Calculated properties

Q: What does DFT-PBEsol give for monoclinic AlAuIr₃B₇ (Pm, #6)?
A: The density is 11.51 g/cm³, the mean distance to the nearest neighbour is 2.004 Å, the lattice constant a is 4.015 Å, the lattice constant b is 3.177 Å, the lattice constant c is 9.951 Å and the β of the conventional cell is 94.99 °.

Task: estimate the DFT (LDA) result for monoclinic GaSc₅LaN₇ (Cm, #8) (remark: doubtful: it includes the strain energy of another functional's geometry).
Answer: energy of formation -1.87 eV/atom

Q: What does DFT-PBE give for hexagonal CoFe₂Mn (P-6m2, #187) (remark: doubtful)?
A: The energy of formation is 0.05 eV/atom.

Q: What does DFT-PBEsol give for hexagonal Ir₂Si (P6₃/mmc, #194) (under 10 GPa pressure)?
A: The lowest optical phonon at the zone centre (negative if imaginary) is -127.3 cm⁻¹.

Task: estimate the GFN1-xTB (tight binding) result for trigonal WNbSe₄ (P-3m1, #164) (remark: without LO-TO splitting).
Answer: top optical phonon 303 cm-1

Q: What does DFT-PBE give for monoclinic ordered Hf₀.₂₅Zr₀.₂₅Ti₀.₅GeSi (C2, #5) (uniaxial [100] strain of +2.4%, laterally clamped)?
A: The density of states within about 0.4 eV of the Fermi level is 0.367 states/eV per atom.

Task: estimate the DFT-PBEsol result for trigonal ordered In₀.₅Ga₀.₂₅Al₀.₂₅N (P3m1, #156) (ordering with P3m1 symmetry, 30% of pairs unlike).
Answer: volume 13.2 Å³/atom

In experiments on FeNi3 (Pm-3m), the C12 is 153.8 GPa (rectangular parallelepiped resonance), the C44 is 124 GPa (298 K) and the ordered moment is 2.75 μB (for Fe, neutron diffraction).
Task: estimate the DFT-PBEsol result for L12 FeNi₃ (Pm-3m, #221).
Answer: elastic constant C12 180.7 GPa, elastic constant C44 152.9 GPa, largest spin moment on one atom 2.832 μB, Poisson's ratio (Hill average) 0.289, longitudinal speed of sound in a polycrystal 6.423 km/s and transverse speed of sound in a polycrystal 3.496 km/s

Q: What does DFT-PBEsol give for RuVO4 (Cmmm) (+0.5% biaxial strain in the (001) plane)?
A: The volume is 9.9 Å³/atom.

Q: What does DFT-PBEsol give for Na2CrO2 (Immm)?
A: The volume is 13.4 Å³/atom.

Task: estimate the rSCAN result for monoclinic ordered AlP₀.₈₇₅As₀.₁₂₅ (Cm, #8) (at the lattice parameters of Ga₈P₇As) (remark: doubtful).
Answer: mean electron mass 0.23 m_e

Q: What does DFT (r2SCAN) give for Pb2SnNbO6 (P4/mmm) (remark: doubtful: it includes the strain energy of another functional's geometry)?
A: The energy of formation is -1.84 eV/atom.

Q: What does rev-vdW-DF2 give for W2SeTe3 (Imm2) (Imm2 order with 36% unlike pairs)?
A: The lattice constant a is 3.475 Å, the lattice constant b is 28.01 Å, the lattice constant c is 6.007 Å, the density is 9.423 g/cm³ and the mean distance to the nearest neighbour is 2.674 Å.

Q: What does DFT-PBE give for monoclinic SnGe₄Si₇ (Cm, #8) (+1.5% [010] uniaxial strain)?
A: The mean electron mass is 0.13 m_e.

Task: estimate the DFT-PBEsol result for orthorhombic HfSi₃CGe₃ (Pmm2, #25) (under biaxial strain of -1% in the (100) plane).
Answer: longest distance from Hf to its first shell of neighbours 2.171 Å and strain normal to the (100) plane 0.743 %

Task: estimate the DFT (r2SCAN) result for monoclinic ordered In₀.₇₅Al₀.₂₅P (Pm, #6).
Answer: mean electron mass 0.14 m_e

Q: What does DFT-PBE give for hcp Sc (P63/mmc)?
A: The lowest optical phonon at the zone centre (negative if imaginary) is 132.6 cm⁻¹.

Task: estimate the r²SCAN+D3(BJ) result for rhombohedral bismuth(III) sulfide (R-3m, #166) (under biaxial strain of -1.5% in the (0001) plane).
Answer: lowest optical phonon at the zone centre (negative if imaginary) 42.29 cm⁻¹

Task: estimate the LAK result for rhombohedral ordered CdS₀.₂Te₀.₈ (R3m, #160).
Answer: mean electron mass 0.13 m_e

Q: What does DFT-PBE give for hexagonal ZnAgLa (P-6m2, #187) (at the lattice parameters of LaAgCu)?
A: The calculated band gap is 0.00 eV.

Q: What does PBE+D3(BJ) give for trigonal ordered TaS₀.₂₅Se₁.₇₅ (P3m1, #156)?
A: The volume is 20.8 Å³/atom.

Task: estimate the PET-OMat-S (machine-learned potential) result for rhombohedral FeLaCa₂O₆ (R-3, #148).
Answer: volume 13.7 Å³/atom

Task: estimate the DFT-PBEsol result for tetragonal ordered MgHf₀.₅Zr₀.₅O₃ (P4/mmm, #123).
Answer: volume 13.3 Å³/atom

Task: estimate the PET-OMat-S (machine-learned potential) result for hexagonal ordered W₀.₅Mo₀.₅Co₃ (P-6m2, #187) (under 2.5 GPa pressure).
Answer: volume 11.4 Å³/atom